[PET-OMat-S (machine-learned potential)] CoCu2Ba2O2Se2 (space group I4/mmm, no. 139) (remark: doubtful: it relaxed to a cell whose proportions differ from the given one's by over 8%): average volume per atom = 18.9 Å^3/atom
[GGA-PBEsol] CuInTe2 (space group Pmn21): average volume per atom = 29.7 Å^3/atom [experimental value: CuInTe2 (I-42d): volume = 29.33 Å³/atom (diffraction)]
[r2SCAN+D3(BJ)-ATM] Nb2PdS4Se2 (space group C2/m, no. 12): average volume per atom = 20.4 Å^3/atom
[PET-OMat-S (machine-learned potential)] Sn4CuCo (space group P4/mmm, no. 123): average volume per atom = 21.2 Å^3/atom
[GGA-PBEsol] chalcopyrite BeGeAs2: average volume per atom = 19.7 Å^3/atom
[r²SCAN] Fr5AuBr4 (space group I4/mmm): average volume per atom = 51.7 Å^3/atom
[MACE-MPA-0 (machine-learned potential)] Pd2RhFe3 (space group Cmmm, no. 65): average volume per atom = 13.9 Å^3/atom
[GGA-PBEsol] Pd2Co12RhCu (space group Imm2, no. 44): average volume per atom = 11.3 Å^3/atom
[HSE12s] TaCs2BrCl3I2 (space group Fmm2, no. 42): average volume per atom = 38.2 Å^3/atom
[PET-MAD-S 1.6 (machine-learned potential)] Au3Mg4As (space group R-3m, no. 166): average volume per atom = 18.1 Å^3/atom
[r²SCAN] Ga3NiMg2 (space group Cmcm, no. 63): average volume per atom = 15.9 Å^3/atom
[r²SCAN] AgNi3PdSn (space group R3m): average volume per atom = 14.2 Å^3/atom
[HSE] Al2BaO4 (space group P2_1/m, no. 11): average volume per atom = 11.9 Å^3/atom [experimental value: Al2BaO4 (P6322): volume = 14.88 Å³/atom (diffraction)]
[rVV10] TaRuRh2 (space group Cmcm): average volume per atom = 15.1 Å^3/atom
[HSE] ZnGe2O5 (space group C2/c, no. 15): average volume per atom = 11.3 Å^3/atom
[MACE-MPA-0 (machine-learned potential)] Sn6Au2NiPd (space group P2_1/c, no. 14): average volume per atom = 22.5 Å^3/atom
[MACE-MPA-0 (machine-learned potential)] La6GeTe5 (space group C2/m, no. 12): average volume per atom = 33.6 Å^3/atom
[GGA-PBEsol] IrNbMg2 (space group F-43m, no. 216): average volume per atom = 16.2 Å^3/atom
[PET-MAD-S 1.6 (machine-learned potential)] PtScMg (space group Pnma, no. 62): average volume per atom = 18.9 Å^3/atom
[r²SCAN] Au4Ag4Li3 (space group Cm, no. 8): average volume per atom = 16.5 Å^3/atom
[PET-OMAD-S (machine-learned potential)] ScHf2Zr3N6 (space group C2/m): average volume per atom = 11.5 Å^3/atom
[PET-OMat-S+D3(BJ) (machine-learned potential)] Ga4As3Bi (space group P-43m, no. 215): average volume per atom = 25.1 Å^3/atom
[r²SCAN] Ba2SbSnP (space group P2_1/m, no. 11): average volume per atom = 38.1 Å^3/atom
[vdW-DF2] Hf2LaKO6 (space group C2/m, no. 12): average volume per atom = 19.8 Å^3/atom